With PW91, we obtain for KCaI3 (space group #127) a second-order elastic constant C33 of 37.79 GPa, a second-order elastic constant C44 of 6.76 GPa, a VRH Poisson's ratio of 0.299, a polycrystalline longitudinal sound velocity of 2.787 km s⁻¹, a polycrystalline transverse sound velocity of 1.493 km s⁻¹ and an elastic Debye temperature θ_D of 139.8 K.
Calculations on Zn3SSeTe (space group #156) with GGA-PBEsol yield a second-order elastic constant C33 of 118.6 GPa, a second-order elastic constant C44 of 23.32 GPa, a VRH Poisson's ratio of 0.304, a polycrystalline longitudinal sound velocity of 4.352 km s⁻¹, a polycrystalline transverse sound velocity of 2.310 km s⁻¹ and an elastic Debye temperature θ_D of 270.1 K.
Calculations on In5GaAs6 (space group #157) with r²SCAN yield a second-order elastic constant C33 of 121.5 GPa, a second-order elastic constant C44 of 25.20 GPa, a VRH Poisson's ratio of 0.281, a Vickers hardness predicted by an empirical model of 4.624 GPa, a polycrystalline longitudinal sound velocity of 4.267 km s⁻¹ and a polycrystalline transverse sound velocity of 2.357 km s⁻¹.
With GGA-PBEsol, we obtain for YScInN3 (space group P3m1) a second-order elastic constant C33 of 343.3 GPa, a second-order elastic constant C44 of 89.13 GPa, a VRH Poisson's ratio of 0.260, a polycrystalline longitudinal sound velocity of 7.171 km s⁻¹, a polycrystalline transverse sound velocity of 4.084 km s⁻¹ and an elastic Debye temperature θ_D of 579.8 K.
Calculations on RhTe (space group #194) with GGA-PBEsol yield a second-order elastic constant C33 of 239.6 GPa and a second-order elastic constant C44 of 35.74 GPa.
Calculations on CSi5 (space group #156) with GGA-PBE yield a second-order elastic constant C33 of 257.2 GPa, a second-order elastic constant C44 of 61.39 GPa, a VRH Poisson's ratio of 0.238, a Vickers hardness predicted by an empirical model of 9.389 GPa, a polycrystalline longitudinal sound velocity of 8.535 km s⁻¹ and a polycrystalline transverse sound velocity of 5.003 km s⁻¹.
Calculations on Mg3Sb2 (space group #164) with r²SCAN+D3(BJ) yield a second-order elastic constant C33 of 90.95 GPa, a second-order elastic constant C44 of 18.14 GPa, a VRH Poisson's ratio of 0.308, a polycrystalline longitudinal sound velocity of 4.332 km s⁻¹, a polycrystalline transverse sound velocity of 2.280 km s⁻¹ and an elastic Debye temperature θ_D of 257.6 K. As measured, Mg3Sb2 (P-3m1) has a longitudinal speed of sound of 3.794 km/s (polycrystal, resonant ultrasound spectroscopy), a transverse speed of sound of 1.984 km/s (polycrystal, resonant ultrasound spectroscopy) and a Debye temperature of 241 K (single crystal, calorimetric, T^3 term of low-temperature heat capacity).
With GGA-PBEsol, we obtain for stannite Cu2ZnGeS4 (lattice fixed to that of Cu2ZnSnS4) a second-order elastic constant C33 of 91.71 GPa and a second-order elastic constant C44 of 47.98 GPa.